According to SCAN+rVV10, CeMnFeGe2 [I-4m2] has a magnetic moment of 1.02 μ_B/atom.
According to DFT-HSE06, the (101) surface of ZrNb4Mn5 [P4/mmm] (11.9 Å film) has a magnetic moment of 0.39 μ_B/atom.
According to r²SCAN+SOC, the (010) surface of CrAs2 [Cmc21] (5.7 Å film) has a magnetic moment of 1.00 μ_B/atom.
According to DFT-PBEsol, the (11-20) surface of Ru2CoAg [P3m1] (4.0 Å film) has a magnetic moment of 0.46 μ_B/atom.
At the DFT-PBEsol level, the (110) surface of In2V2O7 [C2/m] (5.1 Å film) shows a magnetic moment of 0.00 μ_B/atom.
According to DFT-HSE06, TiGa3O6 [R3] has a magnetic moment of 0.10 μ_B/atom.
In the lab, Mn2CoSb (F-43m) shows a saturation moment per atom of 0.98 μB (polycrystal, 5 K, SQUID). At the DFT-PBEsol level, Mn2CoSb [F-43m] shows a magnetic moment of 1.00 μ_B/atom.
According to DFT-HSE06, a thin film exposing the (100) face of IrNi4 (about 8 Å thick ({310} on the underlying cubic axes)) has a magnetic moment of 0.95 μ_B/atom.
According to DFT-PBEsol, the (001) surface of MnIr2Ni6 [P-1] (5.4 Å film) (remark: not the ground state) has a magnetic moment of 0.46 μ_B/atom.
According to DFT-PBEsol, the (10-10) surface of β1-potassium hexafluorouranate(IV) (5.7 Å film) has a magnetic moment of 0.22 μ_B/atom.
According to DFT-HSE06, the (11-20) surface of Cr2AlC (chromium aluminium carbide) [R-3m] (7.0 Å film) has a magnetic moment of 1.32 μ_B/atom.
At the DFT-HSE06 level, a thin film exposing the (010) face of Zr2O (about 8 Å thick, with Ti for the outermost Zr) shows a magnetic moment of 0.46 μ_B/atom.
At the HISS level, a thin film exposing the (100) face of Mg2Ru2Sn (about 10 Å thick (on the ordered crystal's own axes), with Zn for the outermost Mg) (remark: doubtful: the cells may be in different spin or electronic states, so their differences needn't come from the stated change) shows a magnetic moment of 0.41 μ_B/atom.
According to BLYP, CoNi5 [P4/mmm] has a magnetic moment of 0.78 μ_B/atom.
At the DFT-HSE06 level, the (110) surface of TaFe [Pm-3m] (8.6 Å film) shows a magnetic moment of 0.51 μ_B/atom.
At the DFT-HSE06 level, the (010) surface of MnFe4PtNi2 [Cm] (4.1 Å film) shows a magnetic moment of 2.36 μ_B/atom.
According to HISS, the (10-10) surface of BaRuV2O8 [P-3m1] (9.5 Å film) has a magnetic moment of 0.17 μ_B/atom.
According to r²SCAN+rVV10, BaFeTeO6 [P312] (remark: doubtful: the run may have ended in a false, metastable or unconverged electronic or spin state) has a magnetic moment of 0.44 μ_B/atom.
According to DFT-r2SCAN, MgGdAg [P-62m] (remark: not the ground state; doubtful: it relaxed to a cell whose proportions differ from the given one's by over 8%) has a magnetic moment of 2.70 μ_B/atom.
According to DFT-HSE06, the (0001) surface of Fe2Ga3 [P-3m1] (9.8 Å film) has a magnetic moment of 1.20 μ_B/atom.
According to DFT-r2SCAN, a thin film exposing the (100) face of MnNi4Ge (about 11 Å thick (on the ordered crystal's own axes), with Pd for the outermost Ni) has a magnetic moment of 0.79 μ_B/atom.
According to DFT-PBEsol, the (100) surface of FePt3Ga [C2/c] (8.7 Å film) has a magnetic moment of 0.72 μ_B/atom.
According to DFT-PBEsol, the (10-10) surface of Sc3MnAl3Si2 [P-62m] (11.4 Å film) (remark: not the ground state) has a magnetic moment of 0.12 μ_B/atom.
According to vdW-DF, the (10-10) surface of Ba3FeSb2O6 [P-3m1] (15.0 Å film) (remark: not the ground state) has a magnetic moment of 0.34 μ_B/atom.